[vdW-DF] cubic perovskite strontium titanium trioxide: electron band mass = 0.61 m_e [experiment: electron mass 1.3 m_e (density-of-states, degenerate n-type, Schottky barrier tunnelling)]
[PET-OMAD-S (machine-learned potential)] trigonal Cd2Zn2S3Se (P3m1, trigonal), +1.5% (0001) biaxial strain (remark: without LO-TO splitting): maximum zone-center phonon frequency (no LO-TO splitting) = 324 1/cm
[DFT-PBE] BaSrZrTiO6 (F-43m), +2% biaxial strain in the (001) plane, other dimensions held: energy difference ΔE with respect to the unstrained lattice = 12.32 meV atom⁻¹, mean in-plane normal stress in the tension-positive convention = 6.850 GPa
[DFT-PBEsol] trigonal NiAl2 (P-3m1, trigonal), under uniaxial strain of -1.6% in the [0001] direction: lowest Γ-point phonon frequency excluding acoustic modes (imaginary reported as negative) = 179.2 1/cm
[DFT (r2SCAN)] tetragonal Cs2SiCl2F4 (I4/mmm, tetragonal), +1% (110) biaxial strain: strain perpendicular to the (110) plane = -0.761 %
[PET-OMat-S (machine-learned potential)] tetragonal barium iron tantalate (Ba2FeTaO6) (P4/mmm, tetragonal) (remark: not the ground state): polycrystalline shear modulus in the Voigt-Reuss-Hill approximation = 91.61 GPa, Young's modulus (Voigt–Reuss–Hill average) = 226.3 GPa, elastic stiffness constant C11 = 291.1 GPa, elastic stiffness constant C12 = 91.13 GPa, elastic stiffness constant C13 = 86.90 GPa, elastic stiffness constant C33 = 194.1 GPa
[DFT (r2SCAN)] trigonal HgCd5Se2Te4 (P3m1, trigonal) (remark: doubtful: it includes the strain energy of another functional's geometry): formation energy per atom = -0.54 eV atom⁻¹
[PBE+D3(BJ)] orthorhombic AsTaF8 (Cmmm, orthorhombic), pressure: 1.5 GPa: cell volume per atom = 13.9 Å³ per atom
[DFT (LDA)] tetragonal NaLaAsI (P4/mmm, tetragonal): formation energy per atom = -1.35 eV atom⁻¹
[DFT-PBE] monoclinic Pt3PdSi4 (Pm, monoclinic) (remark: doubtful: it includes the strain energy of another functional's geometry): formation energy per atom = -0.62 eV atom⁻¹
[DFT (LDA)] zinc-blende manganese monoselenide (F-43m, cubic) (remark: not the ground state): formation energy per atom = 0.11 eV atom⁻¹ [experiment: MnSe (Fm-3m): formation enthalpy -154.9 kJ/mol, or -0.8027 eV/atom]
[MACE-MPA-0 (machine-learned potential)] Ga4P2AsSb (R3m): cell volume per atom = 23.6 Å³ per atom
[EAM (force field)] trigonal FeNi5 (P-3m1, trigonal), under uniaxial strain of +2.4% in the [0001] direction: cell volume per atom = 11.2 Å³ per atom
[MACE-MPA-0 (machine-learned potential)] monoclinic CuAl3 (C2/m, monoclinic), under uniaxial strain of +1.2% in the [100] direction: cell volume per atom = 15.1 Å³ per atom
[DFT-PBE] orthorhombic SnPb2SiGe4 (Amm2, orthorhombic) (remark: doubtful: the average over energy may be far from the value at the Fermi level itself, and can even change the other way): density of electronic states g(E) within roughly 0.2 eV on either side of the Fermi level = 0.122 states/eV per atom
[DFT-PBE] fcc calcium metal, pressure: 2 GPa: cell volume per atom = 38.3 Å³ per atom [experiment: Ca (Fm-3m) at ambient pressure: volume 43.34 Å³/atom (diffraction)]